We ran DFT (PBEsol) on tetragonal EuCo₂Sb₂ (space group I4/mmm) and found that its mean density of states in a window of roughly ±0.2 eV centred on EF is 1.321 states/eV per atom, its degree of spin polarisation around EF is 58.50 % and its highest spin moment of any atom is 6.524 Bohr magnetons. When monoclinic Si₂H₇NS (space group Cc) ((001) plane strained biaxially by +1.5%) is calculated with r2SCAN+rVV10, the electron effective mass m* is 0.64 m_0. We ran rVV10 on monoclinic SnF₄ (space group C2/c) and found that its V/N is 12.0 Å^3/atom. In the lab, SnF4 (I4/mmm) shows a volume of 13.01 Å³/atom (diffraction). When cubic Hf₆MoSi (space group Pm3̄) is calculated with r2SCAN+rVV10 (remark: doubtful: it includes the strain energy of another functional's geometry), the ΔHf is -0.03 eV atom⁻¹. We ran DFT (PBEsol) on Ag2GeS2Te (space group Cmc21) (on the lattice of Ag2SnS2Te) and found that its calculated minimum direct energy gap is 0.198 eV. We ran PET-OMat-S (machine-learned potential) on Y2CoTiO6 (space group R-3) (remark: without LO-TO splitting) and found that its highest phonon wavenumber at q = 0 (without LO–TO splitting) is 688 cm-1. When HfTiAg10 (space group I4/mmm) (-1% uniaxial strain along [001]) is calculated with BEEF-vdW, the mean density of states in a window of roughly ±0.4 eV centred on EF is 0.582 states/eV per atom. We ran optB88-vdW+SOC on tetragonal V₃As₂ (space group P4/m) and found that its mean density of states in a window of roughly ±0.4 eV centred on EF is 0.870 states/eV per atom, its highest spin moment of any atom is 1.494 Bohr magnetons and its magnitude of the largest atomic orbital magnetic moment is 0.014 Bohr magnetons. When monoclinic Zn₄S₂SeTe (space group Pm) ((001) plane strained biaxially by -2.4%) is calculated with Stillinger-Weber (force field), the V/N is 22.3 Å^3/atom. We ran AM05 on monoclinic LaIn₂BiSe₄ (space group P2/m) ((010) plane strained biaxially by +2.4%) and found that its median energy of optical transitions is 2.732 eV. We ran MACE-MPA-0 (machine-learned potential) on tetragonal W₅Mn₃ (space group I4/mmm) (remark: without LO-TO splitting) and found that its highest phonon wavenumber at q = 0 (without LO–TO splitting) is 226 cm-1. We ran HSE06+BSE on hexagonal ZnSnSSe (space group P6₃mc) and found that its median energy of optical transitions is 4.349 eV. When hexagonal CeAuGe (space group P6₃mc) ((112̄0) plane strained biaxially by -2.4%) is calculated with r2SCAN meta-GGA (remark: doubtful: the average over energy may be far from the value at the Fermi level itself, and can even change the other way), the mean density of states in a window of roughly ±0.2 eV centred on EF is 2.510 states/eV per atom. When Ag2YGaGeO6 (space group C2) is calculated with CHGNet 0.3.0 (machine-learned potential), the V/N is 14.8 Å^3/atom. When Pb2MoO4 (space group I4/mmm) is calculated with DFT (PBEsol), the calculated E_gap is 0.00 eV. When trigonal VPt₃Se₆Te₂ (space group P3m1) (uniaxially strained by +1% along [112̄0]) is calculated with DFT-LDA, the calculated E_gap is 0.00 eV. When monoclinic ordered PbS₀.₂Se₀.₈ (space group C2/m) ((001) plane strained biaxially by +2%) is calculated with HSE06 hybrid DFT, the calculated minimum direct energy gap is 0.889 eV, the elastic strain energy is 6.983 meV per atom and the direction-averaged in-plane stress σip (positive for tension) is 1.911 GPa. When hexagonal MgSc₂SiO₆ (space group P6̄m2) is calculated with M06-HF, the calculated E_gap is 9.94 eV. We ran MGGAC on trigonal InAlPAs (space group P3m1) (uniaxially strained by -3% along [11̄00]) and found that its electron effective mass m* is 0.41 m_0. When monoclinic Eu₂Re₃B₆ (space group C2/c) is calculated with PBE+U, the calculated E_CBM − E_VBM over the mesh k-points only (may exceed the true Eg, taken as 0 if below 0.1 eV) is 0.00 eV. We ran EAM (force field) on tetragonal CoNi₅Al₂ (space group I4/mmm) (remark: without LO-TO splitting) and found that its highest phonon wavenumber at q = 0 (without LO–TO splitting) is 346 cm-1. We ran HSE06 hybrid DFT on trigonal LiCaLuF₆ (space group P3) (+1.6% strain along the [11̄00] axis, no transverse cell relaxation) and found that its calculated minimum direct energy gap is 10.13 eV. When monoclinic VPtS₂Se₂ (space group Pm) is calculated with PET-OMat-S (machine-learned potential) (remark: doubtful: it includes the strain energy of another functional's geometry), the ΔHf is -0.49 eV atom⁻¹. We ran DFT (PBEsol) on hexagonal ReCo₃ (space group P6₃/mmc) and found that its crystallographic density Dx is 13.77 g/cm^3, its ⟨dNN⟩ is 2.472 Å, its length of lattice vector a is 5.012 Å, its c-axis lattice parameter is 4.023 Å and its avg. NN distance at the Co site (12 neighbors) is 2.490 Å. We ran DFT (PBEsol) on tetragonal YRh₂P₂ (space group P4/nmm) and found that its mean density of states in a window of roughly ±0.2 eV centred on EF is 0.476 states/eV per atom. When chalcopyrite CuGaS₂ (space group I4̄2d) (uniaxially strained by -0.75% along [100]) is calculated with DFT (PBEsol), the electron effective mass m* is 0.13 m_0. In the lab, unstrained CuGaS2 (I-42d) shows an electron mass of 0.13 m_e (phase-shift-difference). We ran N12 on NaVF3 (space group Imma) and found that its V/N is 12.1 Å^3/atom. When hexagonal Mg₄IrPtAl₂ (space group P6̄m2) ((0001) plane strained biaxially by -1%) is calculated with HSE06 hybrid DFT, the V/N is 17.3 Å^3/atom. When orthorhombic FeNi₂B (space group Pnma) is calculated with PET-OMat-S (machine-learned potential), the V/N is 9.6 Å^3/atom. When Pd5Ag2Sb (space group I4/mmm) is calculated with PET-MAD-S 1.6 (machine-learned potential) (remark: without LO-TO splitting), the highest phonon wavenumber at q = 0 (without LO–TO splitting) is 195 cm-1. We ran r2SCAN meta-GGA on monoclinic HfZr₂TiN₄ (space group C2) and found that its mean density of states in a window of roughly ±0.4 eV centred on EF is 0.353 states/eV per atom. When AuHSe (space group P-1) is calculated with SevenNet-l3i5 (machine-learned potential) (remark: doubtful: it includes the strain energy of another functional's geometry), the ΔHf is 0.10 eV atom⁻¹.